DFT-PBEsol predicts that MnCo<sub>2</sub>Al [I4/mmm, #139] has a density of 7.473 g/cm³, a mean distance to the nearest neighbour of 2.454 Å, a lattice constant a of 3.733 Å, a lattice constant c of 6.370 Å and a mean distance from the Co site to its 8 nearest neighbours of 2.454 Å. DFT (r2SCAN) gives hexagonal Na<sub>3</sub>Sb a shear modulus (Hill average) of 13.85 GPa, a Young's modulus (Hill average) of 34.11 GPa, an elastic constant C11 of 46.10 GPa, an elastic constant C12 of 15.50 GPa and an elastic constant C13 of 4.24 GPa. PET-OMAD-S (machine-learned potential) gives In<sub>2</sub>PAs [Pmn2<sub>1</sub>, #31] a volume of 27 Å³/atom. PET-OMat-S+D3(BJ) (machine-learned potential) predicts that Sc4InN5 [C2/m] has a bulk modulus of 199 GPa. WC predicts that a 2D sheet of TiHf<sub>2</sub>S<sub>4</sub>Se<sub>2</sub> has a hole mass (harmonic mean over directions) of 0.158 m_e. DFT (LDA) predicts that ScBN<sub>2</sub> [C2/m, #12] has a density of states within about 0.2 eV of the Fermi level of 0.136 states/eV per atom. PET-OMat-S (machine-learned potential) predicts that RuNiAl<sub>2</sub> [P4/mmm, #123] ((001) biaxial strain, ε = -1%) has a lowest optical phonon at the zone centre (negative if imaginary) of 165.9 cm⁻¹. RPBE predicts that Al3PAs2 [I-4m2] has an elastic constant C13 of 49.01 GPa, an elastic constant C33 of 106.9 GPa, an elastic constant C44 of 53.36 GPa, a Poisson's ratio (Hill average) of 0.246, a Vickers hardness (empirical estimate) of 6.346 GPa and a longitudinal speed of sound in a polycrystal of 6.299 km/s. DFT (r2SCAN) gives cubic Na<sub>2</sub>WO<sub>4</sub> (-4.5% axial strain in the [111] direction) (remark: doubtful) a hole mass (harmonic mean over directions) of 4.232 m_e. DFT (r2SCAN) predicts that ZrSiO<sub>4</sub> [F-43m, #216] (remark: doubtful) has a hole mass (harmonic mean over directions) of 2.123 m_e. Experiment gives unstrained Ni2Ge (NiAs type, P63/mmc) a = 3.96 Å. DFT-PBE predicts that Ni2Ge [P63/mmc] (-2% biaxial strain in the (0001) plane) has a lattice constant a of 3.947 Å, a lattice constant c of 5.174 Å, a density of 9.038 g/cm³, a mean distance to the nearest neighbour of 2.382 Å, a shortest distance from Ni to its first shell of neighbours of 2.279 Å and a longest distance from Ni to its first shell of neighbours of 2.621 Å. GFN1-xTB (tight binding) gives MoW<sub>3</sub>S<sub>8</sub> [Imm2, #44] ((010) biaxial strain, ε = -2%) a volume of 17 Å³/atom. r²SCAN+rVV10 predicts that AgTlTe2 [I-4m2] has a density of states within about 0.2 eV of the Fermi level of 0.359 states/eV per atom and a mean Fermi velocity of 8.538 10⁵ m/s. PET-OMat-S (machine-learned potential) gives Ga3Al2As4P [R3m] a shear modulus (Hill average) of 40.57 GPa, a Young's modulus (Hill average) of 100.8 GPa, an elastic constant C11 of 126.5 GPa, an elastic constant C12 of 38.69 GPa, an elastic constant C13 of 30.63 GPa and an elastic constant C33 of 134.6 GPa. As measured, FeVO4 (P2/c) has a bulk modulus of 174 GPa (high-pressure powder XRD). PET-OMat-S (machine-learned potential) predicts that FeVO<sub>4</sub> [Cmmm, #65] has a bulk modulus of 169 GPa. PET-MAD-S 1.6 (machine-learned potential) gives ZrTaNb<sub>2</sub>N<sub>4</sub> [P-6m2, #187] (remark: without LO-TO splitting) a top optical phonon of 682 cm-1.